When an ultrathin sheet of 2H-cadmium iodide (layer count 2) is calculated with optB88-vdW, the theoretical E_gap is 2.26 eV. In the lab, CdI2 (P-3m1) shows a band gap of 3.48 eV (an indirect gap, at 77 K, by optical absorption, on a single crystal).
We ran PW91 on a (001) surface slab of TiSi2 (titanium disilicide) (roughly 7 angstroms thick) and found that its theoretical E_gap is 0.00 eV.
When antiperovskite Ca3SnO is calculated with TPSS, the theoretical E_gap is 0.00 eV.
We ran r2SCAN meta-GGA on the (010) surface of B2NAs (C2/m) (6.6 Å film) and found that its theoretical E_gap is 0.41 eV.
We ran PBE0@PBE on pyrite-type zinc diselenide(110) surface (Pa-3, No. 205) (slab thickness = 4.4 Å) and found that its theoretical E_gap is 2.71 eV.
We ran GW (G0W0@PBEsol) on monoclinic ZrSi3O8 (P2/m, No. 10) and found that its theoretical E_gap is 3.35 eV.
When an ultrathin sheet of rhombohedral WSTe (R3m, No. 160) (1L) is calculated with HSE06 hybrid DFT, the theoretical E_gap is 1.85 eV.
When diamond cubic Si (Fd-3m) is calculated with DFT (PBEsol), the theoretical E_gap is 0.60 eV. In experiments on it, the band gap is 1.1 eV (diamond structure, 0 K).